Calculated properties

* ZnO2 (Pa-3), In substituting for Zn, 1 in 16: r2SCAN meta-GGA ΔE_sub -0.08 eV
* ordered HfTa₁.₅Nb₁.₅C₄ (No. 12), Zr on the Hf site, sublattice concentration 1/4: r2SCAN meta-GGA density of states N(E) averaged over approximately EF ± 0.4 eV 0.302 states/eV per atom
* ordered TiIn₀.₅Ga₀.₅ (No. 123), neutral In vacancy, 32-atom supercell, referenced to the pure elements: MACE-MPA-0 (machine-learned potential) defect formation energy 1.51 eV
* (11-20) intermetallic La₂Zr₃Zn₂ surface (No. 160), thickness t = 10.2 Å: vdW-DF-cx density of states N(E) averaged over approximately EF ± 0.2 eV 1.171 states/eV per atom
* europium gold germanide (EuAu₂Ge₂) (No. 139), (100) surface plane, thickness t = 4.4 Å: HSE06 hybrid DFT magnetization M 1.49 μ_B/atom
* titanium nickel arsenide (Ti₃Ni₄As₄) (No. 121): GW (G0W0 from PBEsol) calculated width of the largest electronic gap close to EF 0.969 eV, calculated energy gap between occupied and unoccupied states 0.969 eV
* In2Ga2Se3S (Fmm2): DFT-LDA calculated electronic band gap 0.00 eV
* scandium(III) telluride (Sc₂Te₃) (No. 148): DFT (PBEsol) volume per atom 28.9 A^3/atom [experimental value: Sc2Te3 (Fddd): volume 29.41 Å³/atom (298 K, diffraction)]
* Hf2Se3 (C2/c), (010) surface, 22.3 Å film: HSE06 hybrid DFT calculated electronic band gap 0.00 eV
* TiVRuSn (F-43m), (110) surface, 8.9 Å film: r2SCAN meta-GGA ⟨dNN⟩ 2.607 angstrom, film thickness t from the outermost nuclear positions 7.221 angstrom, min. internuclear distance 2.480 angstrom
* intermetallic CaCu₂In (No. 51), neutral Ca vacancy, 32-atom supercell, referenced to the pure elements: MACE-MPA-0 (machine-learned potential) defect formation energy 2.02 eV
* (010) Pb₃S₂Te surface (No. 15), thickness t = 13.0 Å: HISS calculated electronic band gap 1.61 eV
* potassium aluminum niobium oxide (KAl₂NbO₆) (No. 15), neutral O vacancy (site 2 of 3), supercell size: 40 atoms: r2SCAN meta-GGA calculated width of the largest electronic gap close to EF 2.552 eV, calculated energy gap between occupied and unoccupied states 2.006 eV
* intermetallic Mg₄La₂PtPd (No. 38): DFT (PBEsol) enthalpy of formation -0.59 eV/atom
* (100) AsBaFHg surface (No. 129), thickness t = 6.7 Å: DFT (PBEsol) surface energy σ 0.55 J/m²
* sodium gadolinium selenide (NaGdSe₂) (No. 166), S on the Se site, x_S = 12.5%: r2SCAN meta-GGA net spin magnetization integrated over the cell 28 μB, maximum site-projected spin moment 7.019 μB
* ordered Mg₀.₅Hg₀.₅S (No. 122): r2SCAN meta-GGA unit cell dimension a 5.772 angstrom, lattice constant c 11.64 angstrom
* AlGa3Te10 (P1): PET-OMAD-S+D3(BJ) (machine-learned potential) enthalpy of formation -0.20 eV/atom
* Ca₃OSi (No. 74): HSE06 hybrid DFT calculated width of the largest electronic gap close to EF 0.597 eV, calculated energy gap between occupied and unoccupied states 0.597 eV [experimental value: band gap 0.87 eV (powder, diffuse reflectance)]
* silver copper tin selenide (Ag₂CuSnSe₄) (No. 82), neutral Cu on the Sn site, supercell size: 32 atoms: HSE06 hybrid DFT density of states N(E) averaged over approximately EF ± 0.4 eV 0.501 states/eV per atom
* Au₂BaGeSn (No. 129), neutral Ge vacancy, 30-atom supercell, referenced to the pure elements: PET-OMAD-S (machine-learned potential) defect formation energy 1.35 eV
* Pb6SeS2Br6 (C2/m): rev-vdW-DF2 (remark: doubtful: it relaxed to a cell whose proportions differ from the given one's by over 8%) enthalpy of formation -0.93 eV/atom
* intermetallic Fr₃Bi (No. 139): DFT (PBEsol) density of states N(E) averaged over approximately EF ± 0.4 eV 0.605 states/eV per atom, GH 4.41 GPa, Hill-averaged Young's modulus 11.59 GPa, elastic modulus C11 12.16 GPa, elastic modulus C12 9.59 GPa, elastic modulus C44 9.40 GPa
* MoAl, (100) film, about 8 Å thick, with Ti for the outermost Al: HSE06 hybrid DFT workfunction 3.95 eV
* intermetallic Co₃Ni (No. 166): r²SCAN+rVV10 magnetization M 1.55 μ_B/atom
* manganese palladium telluride (MnPdTe₂) (No. 160), Bi on the Te site (next to 3 Mn and 1 Pd), sublattice concentration 1/14: HSE06 hybrid DFT net spin magnetization integrated over the cell 25 μB, maximum site-projected spin moment 4.258 μB
* CoAsTe (P213), (001) surface, 14.8 Å film: HISS calculated electronic band gap 1.32 eV
* manganese nickel selenide (MnNiSe₃) (No. 148): DFT (PBEsol) (remark: not the ground state) enthalpy of formation -0.34 eV/atom
* PdCu3Ga3 (P63/m): r2SCAN meta-GGA density of states N(E) averaged over approximately EF ± 0.4 eV 0.259 states/eV per atom
* potassium silver copper telluride (K₂AgCuTe₂) (No. 187): AM05 calculated width of the largest electronic gap close to EF 0.640 eV, calculated energy gap between occupied and unoccupied states 0.640 eV
* gallium vanadium oxide (Ga₂V₂O₇) (No. 12): r2SCAN meta-GGA unit cell dimension a 6.040 angstrom, unit-cell edge length b 8.478 angstrom, lattice constant c 5.043 angstrom, ρ 4.622 g cm⁻³, ⟨dNN⟩ 1.813 angstrom, ∠(a, c) of the conventional cell 100.6 degrees
* intermetallic Pt₅Ni (No. 6): r2SCAN meta-GGA (remark: doubtful) volume per atom 15.0 A^3/atom